Calculated properties

According to r2SCAN, antifluorite dimagnesium silicide has a volume of 21.1 Å³/atom. When it is measured, the volume is 21.34 Å³/atom (diffraction). At the r2SCAN0 level, cubic europium difluoride shows a lattice constant a of 5.813 Å. When it is measured, a = 5.796 Å (fluorite type). At the PET-OMat, harmonic, on a structure that the potential relaxed and DFT didn't level, V2GeC (P63/mmc) (remark: without LO-TO splitting) shows a highest zone-center phonon frequency of 651 cm-1. According to vdW-DF-cx, beryllium aluminum oxide (No. 62) has a lattice constant a of 9.446 Å, a lattice constant b of 5.500 Å and a lattice constant c of 4.447 Å. Experimentally, it has a = 9.404, b = 5.476, c = 4.427 Å (diffraction, on the paper's own axes).